{"compound": "trigonal NbMo2RuN4", "space_group": "P3m1, No. 156", "method": "SOGGA", "density of states within about 0.2 eV of the Fermi level [states/eV per atom]": 0.533}
{"compound": "tetragonal Ti4Zn", "space_group": "I4/mmm, No. 139", "system": "+2.4% biaxial strain in (100), no Poisson relaxation", "method": "DFT-PBEsol", "density of states within about 0.2 eV of the Fermi level [states/eV per atom]": 1.265, "energy relative to the unstrained cell [meV/atom]": 14.61, "mean in-plane stress, positive in tension [GPa]": 5.776}
{"compound": "cubic YbNi4Zn", "space_group": "F-43m, No. 216", "system": "fixed YbNi4Au cell", "method": "DFT-HSE06", "remark": "doubtful", "density of states within about 0.2 eV of the Fermi level [states/eV per atom]": 0.484, "spin polarisation near the Fermi level [%]": -60.56}
{"compound": "tetragonal CoNiZn2", "space_group": "P4/mmm, No. 123", "method": "DFT-r2SCAN", "density of states within about 0.2 eV of the Fermi level [states/eV per atom]": 0.574, "mean Fermi velocity [10⁵ m/s]": 3.191, "Drude plasma energy (mean over directions) [eV]": 4.506, "Drude plasma energy (in the basal plane) [eV]": 4.646, "Drude plasma energy (along c) [eV]": 4.211, "resistivity times mean free path, ρλ (mean over directions) [10⁻¹⁶ Ω m²]": 11.94}
{"compound": "hexagonal scandium monotelluride", "space_group": "P63/mmc, No. 194", "system": "under biaxial strain of +1.6% in the (0001) plane", "method": "WC", "density of states within about 0.2 eV of the Fermi level [states/eV per atom]": 0.560, "energy relative to the unstrained cell [meV/atom]": 3.153, "mean in-plane stress, positive in tension [GPa]": 1.276}
{"compound": "SrPd2Au4", "space_group": "I4/mmm", "method": "r²SCAN+SOC", "density of states within about 0.2 eV of the Fermi level [states/eV per atom]": 0.343}
{"compound": "rhombohedral AlGeS2", "space_group": "R-3m, No. 166", "method": "AM05", "density of states within about 0.2 eV of the Fermi level [states/eV per atom]": 0.208, "mean Fermi velocity [10⁵ m/s]": 7.101}
{"compound": "L12 FePt3", "space_group": "Pm-3m, No. 221", "system": "under uniaxial strain of +1.5% in the [110] direction", "method": "DFT-HSE06", "remark": "not the ground state", "density of states within about 0.2 eV of the Fermi level [states/eV per atom]": 0.339, "spin polarisation near the Fermi level [%]": -21.70, "largest spin moment on one atom [μB]": 3.857, "energy relative to the unstrained cell [meV/atom]": 2.947, "uniaxial stress, positive in tension [GPa]": 4.108, "experimental value": "unstrained FePt3 (Pm-3m): ordered moment 3.3 μB (for Fe, neutron diffraction)"}
{"compound": "Rh4GaAlSn2", "space_group": "Pmmm", "method": "WC", "density of states within about 0.2 eV of the Fermi level [states/eV per atom]": 0.358}
{"compound": "Ta5Cu", "space_group": "Cmmm", "method": "DFT-PBEsol", "density of states within about 0.2 eV of the Fermi level [states/eV per atom]": 0.717, "shear modulus (Hill average) [GPa]": 55.91, "Young's modulus (Hill average) [GPa]": 153.7, "Poisson's ratio (Hill average)": 0.374, "longitudinal speed of sound in a polycrystal [km/s]": 4.170, "transverse speed of sound in a polycrystal [km/s]": 1.871}
{"compound": "LaAgZnGa2", "space_group": "I-4m2", "method": "optB88-vdW", "density of states within about 0.2 eV of the Fermi level [states/eV per atom]": 0.399}
{"compound": "tetragonal YTiInAl", "space_group": "P4mm, No. 99", "method": "r²SCAN+D3(BJ)-ATM", "remark": "not the ground state", "density of states within about 0.2 eV of the Fermi level [states/eV per atom]": 0.458, "mean Fermi velocity [10⁵ m/s]": 3.510, "spin polarisation near the Fermi level [%]": 6.88, "largest spin moment on one atom [μB]": 1.115}